DFT results

| Formula | Space group | System | Method | Remark | Result | experiment |
|---|---|---|---|---|---|---|
| hexagonal GaO3Y | P6_3cm, hexagonal | substitutional Nb on the Ga site, 1/6 substitution | DFT-HSE06 | - | calculated widest gap near the Fermi level 2.285 eV; calculated gap between filled and empty levels 2.122 eV | - |
| AuLuSi | P-6m2, hexagonal | substitutional Ge on the Si site, 1/8 substitution | r2SCAN+SOC | - | density of states within about 0.4 eV of the Fermi level 0.248 states/eV per atom | - |
| Hf2MgRh4Zn | R-3m, rhombohedral | - | TM | doubtful | density of states within about 0.4 eV of the Fermi level 0.271 states/eV per atom | - |
| NiCu3Al2 | P3m1 | Si substituting for Al (site 3 of 4), 25% Si | r2SCAN+rVV10 | doubtful: the cells may be in different spin or electronic states, so their differences needn't come from the stated change | density of states within about 0.4 eV of the Fermi level 0.473 states/eV per atom; net spin moment of the cell 0.495 μB | - |
| AlB2N2P(100) surface | I-4m2, tetragonal | t_film = 7.4 Å | HISS | - | electron affinity 3.69 eV | - |
| AgTl2CrCl6 | C2/m | (010) surface, 13.8 Å film | mBEEF | - | electron affinity 5.32 eV | - |
| Cs2Mn3Te4 | Ibam, orthorhombic | substitutional Bi on the Te site, 1/16 substitution | DFT-r2SCAN | not the ground state | net spin moment of the cell 59 μB; largest spin moment on one atom 4.585 μB | - |
| PdSc2 | Fd-3m, cubic | - | DFT-HSE06 | - | calculated gap between filled and empty levels 0.000 eV | - |
| PbSnSSe | R-3m | (10-10) surface, 4.8 Å film | DFT-PBEsol | doubtful: a label or description may not fit the structure that was computed | calculated smallest direct gap 0.769 eV | - |
| Li2O3Zr(010) surface | Cmmm, orthorhombic | t_film = 4.7 Å | SevenNet-0+D3(BJ) (machine-learned potential) | - | surface energy 0.91 J/m2 | - |
| FeHO2 | P1, triclinic | - | rVV10 | - | largest spin moment on one atom 3.541 μB | FeHO2 (Pnma): ordered moment = 3.8 μB (powder, for Fe, quoted from Bocquet and Kennedy) |
| Cl5FRb2Re | I4mm, tetragonal | neutral F monovacancy, periodic cell with 36 atoms | DFT-r2SCAN | doubtful: two programs disagree under PBEsol | largest spin moment on one atom 2.590 μB | - |